We ran DFT-PBEsol on LiCuHgSiS4 (space group I-4) and found that its effective mass of electrons is 0.21 m_e.
We ran DFT (LDA) on tetragonal TiZrSn₂Sb₂ (space group P4mm) (remark: without LO-TO splitting) and found that its highest-frequency Γ mode without LO–TO splitting is 236 cm⁻¹.
When tetragonal MgAg₂GeTe₄ (space group I-42m) is calculated with DFT-PBEsol, the formation enthalpy is -0.21 eV atom⁻¹.
We ran DFT-r2SCAN on Mg3AlB8 (space group P6/mmm) and found that its atomic volume is 9.2 Å³ per atom.
When tetragonal ZrPdAg (space group I4mm) is calculated with r2SCAN+SOC, the formation enthalpy is -0.48 eV atom⁻¹.
We ran DFT-PBEsol on SnB2TiO6 (space group R-3) (-0.8% biaxial strain in the (11-20) plane) (remark: without LO-TO splitting) and found that its highest-frequency Γ mode without LO–TO splitting is 1218 cm⁻¹.
We ran optPBE-vdW on rhombohedral Sc₂Co₃Ga (space group R-3m) (at a pressure of 10 GPa) and found that its min. optical phonon freq. at Γ (imag. as negative) is 112.9 cm⁻¹.
We ran r2SCAN+SOC on Sc2ZnIn (space group Fm-3m) and found that its atomic volume is 20.5 Å³ per atom.
When tetragonal ZrRu₂Zn (space group P4/mmm) is calculated with DFT-PBEsol, the atomic volume is 14.9 Å³ per atom.
When 1T-palladium diselenide (+0.75% shear, axes [0001] and [1-100]) is calculated with PET-OMat-S (machine-learned potential) (remark: without LO-TO splitting), the highest-frequency Γ mode without LO–TO splitting is 228 cm⁻¹. As measured, unstrained PdSe2 (orthorhombic puckered pentagonal layered, Pbca) has a highest zone-centre phonon of 271.5 cm⁻¹ (300 K, Raman).
When tetragonal Pb₃W₂N₆ (space group I4/mmm) (in the unit cell of Ca₃W₂N₆) is calculated with DFT-PBEsol, the average distance from each atom to its closest neighbor is 2.037 Å and the avg. 1NN shell distance (Pb site) is 2.474 Å.
We ran DFT-r2SCAN on rhombohedral Ga₃AlN₃As (space group R3m) and found that its min. optical phonon freq. at Γ (imag. as negative) is 139.2 cm⁻¹, its average κL at 300 K is 33.84 W/m-K, its κL (⊥ c, 300 K) is 33.48 W/m-K, its κL,c(300 K) is 34.57 W/m-K and its mean κ_lat of the monoisotopic crystal at T = 300 K is 34.65 W/m-K.
When Ga2SiS (space group I-42d) is calculated with DFT (LDA) (remark: doubtful), the reciprocal of the direction-averaged inverse hole effective mass is 0.243 m_e.
When tetragonal Tl₂HSCl (space group P4mm) is calculated with DFT-r2SCAN, the crystallographic density Dx is 6.348 g/cm³, the average distance from each atom to its closest neighbor is 2.418 Å, the unit cell dimension a is 5.693 Å, the c-axis lattice parameter is 3.851 Å and the average distance from the Cl site to its 18 nearest neighbors is 3.787 Å.
When rhombohedral La₂OSeF₂ (space group R-3m) is calculated with DFT-PBEsol, the calculated direct band gap is 2.754 eV.
When orthorhombic SrMg (space group Pmma) is calculated with HSEsol, the calculated Eg is 0.00 eV.
When rhombohedral In₂GaAl₂As₅ (space group R3m) is calculated with MVS, the calculated direct band gap is 1.610 eV.
We ran DFT-PBEsol on cubic calcium zirconate (space group Pm-3m) (in the unit cell of CaGeO₃) (remark: without LO-TO splitting) and found that its highest-frequency Γ mode without LO–TO splitting is 1051 cm⁻¹.
When SrGeF6 (space group Fm-3m) (-2.4% biaxial strain in the (111) plane) is calculated with DFT-r2SCAN (remark: without LO-TO splitting), the highest-frequency Γ mode without LO–TO splitting is 667 cm⁻¹.
When rhombohedral Li₂NbBiO₆ (space group R-3) is calculated with DFT-r2SCAN, the formation enthalpy is -2.04 eV atom⁻¹.
When m-hafnia (+1.12% shear, axes [001] and [010]) is calculated with DFT-PBEsol, the strain energy per atom is 0.441 meV/atom and the tangential stress is 1.103 GPa.
We ran PET-OMat-S (machine-learned potential) on tetragonal La₂Cr₂O₃Se₂ (space group I4/mmm) (remark: not the ground state; without LO-TO splitting) and found that its highest-frequency Γ mode without LO–TO splitting is 471 cm⁻¹.
When tetragonal MnCoZn₄ (space group P4/mmm) (uniaxial strain ∥ [100]: -3%) is calculated with DFT-r2SCAN (remark: doubtful; without LO-TO splitting), the highest-frequency Γ mode without LO–TO splitting is 236 cm⁻¹.
We ran DFT-r2SCAN on TiFeB2 (space group Amm2) and found that its density of states within about 0.2 eV of the Fermi energy is 0.237 states/eV per atom, its average band velocity magnitude at EF is 3.270 10⁵ m/s, its spin polarisation in the vicinity of the Fermi level is 25.47 % and its maximum spin magnetic moment on a single atom is 2.159 μB.
We ran DFT-HSE06 on Ta2MoSi6 (space group C222) (remark: doubtful: it includes the strain energy of another functional's geometry) and found that its formation enthalpy is -0.51 eV atom⁻¹.
When rhombohedral CdAt₂ (space group R-3m) (at a pressure of 2 GPa) is calculated with HSE06+D3, the calculated Eg is 2.07 eV.
When Cu7Ga (space group Fm-3m) (on the lattice of Cu7Si) is calculated with vdW-DF3-opt1, the calculated Eg is 0.00 eV.
When tetragonal In₅Ga₂Sb₇ (space group I-4m2) is calculated with DFT-PBEsol, the atomic volume is 32.8 Å³ per atom.
We ran AM05 on tetragonal Ca₄MgAg (space group P4/mmm) and found that its atomic volume is 32.0 Å³ per atom.
When monoclinic ZnInGaTe₂Se₂ (space group C2) is calculated with DFT (LDA), the atomic volume is 27.5 Å³ per atom.
We ran DFT-PBEsol on Zn2AsI (space group I-42d) and found that its Debye temperature from elastic constants is 209.6 K.
When WNbC2 (space group Amm2) (on the lattice of WMoC2) is calculated with DFT-PBEsol, the density of states within about 0.2 eV of the Fermi energy is 0.571 states/eV per atom.